Computed values

Task: estimate the LDA result for cubic scandium mononitride.
Answer: electronic density of states near the Fermi level (within about 0.2 eV) 0.034 states/eV per atom, shear modulus (VRH average) 176.6 GPa, aggregate Young's modulus Y (VRH) 421.5 GPa, C11 466.9 GPa, C12 110.2 GPa and C44 175.5 GPa

Task: estimate the PBE result for CaMg9Co2 (space group P6/mmm).
Answer: volume 22.5 Å³ per atom

When Ge3N4 (P31c) is measured, a = 8.196, c = 5.93 Å (α) and the density is 5.25 g/cm³ (α).
Q: What does PBEsol give for trigonal germanium(IV) nitride (Ge3N4) (space group P31c)?
A: The cell parameter a is 8.230 Å, the lattice constant c is 5.951 Å, the density is 5.212 g/cm³ and the ⟨dNN⟩ is 1.835 Å.

Task: estimate the RPBE result for trigonal Cs2AuMnCl6 (space group P-3m1) (at 6 GPa).
Answer: computed bandgap energy 0.00 eV

Task: estimate the PBE result for a 2D slab of ordered BiBr1.5I1.5 (+1.2% uniaxial strain in its plane, at right angles to a shortest lattice vector).
Answer: computed minimum vertical band gap 2.758 eV

Q: What does r2SCAN give for monoclinic Ti8CN3 (space group P2/m) (at 6 GPa)?
A: The maximum first-shell Ti–neighbour separation r_max is 2.082 Å and the volumetric strain is -2.680 %.

Task: estimate the MACE-MPA-0 (machine-learned potential) result for trigonal Ir2AlSi2 (space group P-3m1).
Answer: volume 15.1 Å³ per atom

Q: What does PW91 give for RbFe2Bi2 (space group I4/mmm) (spins alternating (001) planes)?
A: The electronic density of states near the Fermi level (within about 0.4 eV) is 0.529 states/eV per atom and the largest local spin magnetic moment μ_spin is 2.408 μ_B.

Q: What does LDA (VWN) give for orthorhombic Ru3Ir (space group Pmm2) (+1.5% biaxial strain in the (010) plane, other dimensions held)?
A: The electronic density of states near the Fermi level (within about 0.2 eV) is 0.843 states/eV per atom and the Fermi-surface average of vF is 5.613 10⁵ m/s.

Q: What does PBE+U give for corundum-type Co4Nb2O9?
A: The formation energy from the elements is -2.12 eV/atom.

Q: What does WC give for monoclinic Hf2ZrTiO8 (space group P2/m) (+1.5% uniaxial strain along [001]) (remark: doubtful)?
A: The average electron effective mass is 1.43 m₀.

Q: What does r2SCAN give for orthorhombic CuInSSe (space group Pmm2) (-2.25% uniaxial strain along [100])?
A: The volume is 22.7 Å³ per atom.

Task: estimate the Stillinger-Weber (force field) result for a 2D slab of ordered W0.5Mo0.5Se2 (+2% biaxial strain in its plane) (remark: without LO-TO splitting).
Answer: highest Γ-point phonon frequency 392 cm^-1

Task: estimate the rev-vdW-DF2 result for tetragonal ordered ZnS0.5Te0.5 (space group P-4m2) (-1.5% biaxial strain in the (110) plane).
Answer: volume 24.3 Å³ per atom

Task: estimate the B3PW91 result for cubic ordered Sn0.625Si0.375 (space group P-43m).
Answer: computed bandgap energy 0.88 eV

Task: estimate the r2SCAN result for triclinic Sr2CrN3 (space group P-1).
Answer: maximum first-shell N–neighbour separation r_max 1.881 Å

Task: estimate the HSE06 result for a 2D slab of CrMoO6 (+0.5% biaxial strain in its plane).
Answer: computed bandgap energy 2.49 eV

Task: estimate the optB88-vdW result for YNbO4 (space group P-4m2).
Answer: formation energy from the elements -3.32 eV/atom

Task: estimate the PBE+U result for CaZrV2O8 (space group I-4m2).
Answer: cell parameter a 7.097 Å and lattice constant c 6.222 Å

Q: What does LDA give for monoclinic Pt2Ni2SiGe3 (space group Pm)?
A: The electronic density of states near the Fermi level (within about 0.2 eV) is 0.291 states/eV per atom.

In the lab, Ag (Fm-3m) shows a C44 of 45.5 GPa (cubic, single crystal, 298 K, adiabatic), a Poisson's ratio of 0.367 (293 K, isotropic aggregate), a longitudinal speed of sound of 3690 m/s (polycrystal), a transverse speed of sound of 1.677 km/s (298 K) and a Debye temperature of 215 K (fcc, 298 K).
Task: estimate the LDA result for elemental silver (Ag).
Answer: C44 64.51 GPa, Poisson's ratio νH in the Hill approximation 0.367, longitudinal sound velocity vl (polycrystalline) 4.128 km s⁻¹, speed of sound (shear waves, polycrystal) 1.892 km s⁻¹ and elastic-constant Debye temperature TD 250.9 K

Q: What does LDA give for monoclinic ordered ZrSe1.5Te0.5 (space group Cm) (+0.5% biaxial strain in the (100) plane)?
A: The volume is 25.4 Å³ per atom.

Q: What does PBEsol give for tetragonal Ba2TiPbO6 (space group P4/mmm)?
A: The C13 is 85.42 GPa, the C33 is 261.1 GPa, the C44 is 83.78 GPa, the Poisson's ratio νH in the Hill approximation is 0.252, the longitudinal sound velocity vl (polycrystalline) is 5.968 km s⁻¹ and the speed of sound (shear waves, polycrystal) is 3.437 km s⁻¹.

Task: estimate the r2SCAN+rVV10 result for BiSbS2I2 (space group Pmn21) (+0.5% uniaxial strain along [100]).
Answer: computed bandgap energy 1.82 eV